Computed values

At the r2SCAN+rVV10, Reuss's bound at 300 K level, rhombohedral In<sub>4</sub>CdSb<sub>4</sub>S (space group R3m, No. 160) shows a Reuss bulk modulus at 300 K by r2SCAN with dispersion forces of 45.9 GPa.
In the lab, Zr2Gd2O7 (Fd-3m) shows a shear modulus of 80 GPa (powder) and a Young's modulus of 236 GPa (ultrasonic pulse-echo). According to DFT (r2SCAN), pyrochlore Zr<sub>2</sub>Gd<sub>2</sub>O<sub>7</sub> has a shear modulus of 95 GPa and a Young's modulus of 242 GPa.
At the r2SCAN+D4 level, monoclinic BiSb<sub>3</sub>F<sub>20</sub> (space group C2, No. 5) shows a volume of 14 Å³/atom.
At the hybrid DFT (HSE06) level, orthorhombic CdK<sub>2</sub>O<sub>2</sub> (space group Pbcn, No. 60) shows a net magnetic moment of 0.0 μB/atom.
According to Boltzmann equation in r2SCAN+rVV10, AgCdGaTe3 (space group Cm) has a share of the lattice thermal conductivity that is tunnelling between modes at 300 K by the Boltzmann equation in r2SCAN of 4.00 %, a ratio of the lattice thermal conductivity in r2SCAN with dispersion forces at 300 K in the best direction to that in the worst of 1.32, a lattice thermal conductivity in r2SCAN with dispersion forces at 300 K in the worst direction of 1.42 W/(m K), a mean width of the phonons, as a share of their frequency, in r2SCAN with dispersion forces at 300 K of 3.4 % and a mean lattice thermal conductivity at 300 K by the Boltzmann equation in r2SCAN of 1.60 W/(m K).
At the r2SCAN, quasi-harmonic to first order level, tetragonal Rh<sub>5</sub>VMg<sub>2</sub>B<sub>2</sub> (space group P4/mbm, No. 127) shows a mean linear thermal expansion at 300 K by r2SCAN of 9.0 10⁻⁶/K, a mean linear thermal expansion from 300 to 1000 K by r2SCAN of 10.0 10⁻⁶/K, a mean Grüneisen parameter at 300 K by r2SCAN of 1.88 and a thermal pressure coefficient at 300 K by r2SCAN of 5.36 MPa/K.
According to DFT (r2SCAN), Sc4CoPt (space group I422) has a bulk modulus of 90 GPa.
According to DFT (r2SCAN), rhombohedral Pd<sub>2</sub>Rh<sub>7</sub>La<sub>3</sub> (space group R-3m, No. 166) has a formation energy of -0.6 eV/atom.
According to DFT (r2SCAN), orthorhombic AlFeSc (space group Cmcm, No. 63) has a largest atomic moment of 2.46 μB, a magnetisation of 0.38 T, a size of the spin polarisation at Fermi level of 17 % and a lead of parallel spins over the best other order of 26 meV per magnetic atom.
According to optB86b-vdW, Cu5Ge (space group R32) has a net magnetic moment of 0.0 μB/atom.
According to rev-vdW-DF2, chalcopyrite CuBSe<sub>2</sub> (space group I-42d, No. 122) has a formation energy of -0.1 eV/atom.
According to hybrid DFT (HSE06), BaGeTeO6 (space group P312) (temperature: 300) has a lattice thermal conductivity in its best direction at 300 K by the Boltzmann equation in HSE06 of 9.96 W/(m K), a mean lattice thermal conductivity with one isotope of each element at 300 K by the Boltzmann equation in HSE06 of 8.20 W/(m K), a share of the heat-carrying phonons' scattering that is by four-phonon collisions at 300 K by the Boltzmann equation in HSE06 of 6.0 %, a free path beyond which half of the heat is carried at 300 K by the Boltzmann equation in HSE06 of 23.8 nm, a lattice thermal conductivity along a at 300 K by the Boltzmann equation in HSE06 of 9.96 W/(m K) and a lattice thermal conductivity along b at 300 K by the Boltzmann equation in HSE06 of 9.96 W/(m K).
At the DFT (r2SCAN) level, the (10-11) surface of Hf3O (space group R-3c) shows a surface energy of 2.2 J/m2.
At the r2SCAN+rVV10 level, orthorhombic BeHg<sub>2</sub>Te<sub>3</sub> (space group Cmc2<sub>1</sub>, No. 36) shows a shear modulus of 20 GPa and a Young's modulus of 52 GPa.
At the r2SCAN+rVV10 level, NdYBr3 (space group C2/m) shows a density of 5.09 g/cm³ and an energy above competing phases of -1 meV/atom.
According to r2SCAN+U, monoclinic GeVO<sub>5</sub>P (space group P2<sub>1</sub>/c, No. 14) has a formation energy of -2.2 eV/atom.
According to r2SCAN+rVV10, orthorhombic SiTe (space group Cmc2<sub>1</sub>, No. 36) has a lowest optical vibration at Γ of 58 cm⁻¹, a highest vibration at Γ, with the longitudinal shift of 510 cm⁻¹ and a mean frequency of the polar vibrations of 83 cm⁻¹.
According to DFT (r2SCAN), rhombohedral Au<sub>4</sub>LiNa<sub>2</sub> (space group R-3m, No. 166) has a volume of 20 Å³/atom.
According to DFT (r2SCAN), monoclinic InPt<sub>2</sub>Ca<sub>2</sub> (space group C2/c, No. 15) has a formation energy of -1.0 eV/atom.
At the AMSET, without screening, in r2SCAN with spin-orbit coupling level, tetragonal SnMgCu<sub>2</sub>Te<sub>4</sub> (space group I-42m, No. 121) (temperature: 600, carriers: holes, doping: 19) shows a mobility of holes at 600 K by AMSET of 84 cm²/(V s), a Seebeck coefficient with 10¹⁹ holes per cm³ at 600 K by AMSET of 294 μV/K and a peak power factor with holes at 600 K by AMSET of 26.8 μW/(cm K²).
According to hybrid DFT (HSE06), monoclinic PrKSiSe<sub>4</sub> (space group P2<sub>1</sub>, No. 4) (remark: 4f levels left out) has a calculated band gap of 3.0 eV.
At the PBE0 level, monoclinic ZrPbO<sub>4</sub> (space group P2/c, No. 13) shows a formation energy of -2.2 eV/atom.
According to DFT (r2SCAN), trigonal Mg<sub>2</sub>B (space group P-3m1, No. 164) has a volume of 16 Å³/atom.
At the DFT (r2SCAN) level, the (118) facet of tetragonal Zn<sub>3</sub>Ba<sub>2</sub>As<sub>2</sub>O<sub>2</sub> (space group I4/mmm, No. 139) shows a surface energy of 0.7 J/m2.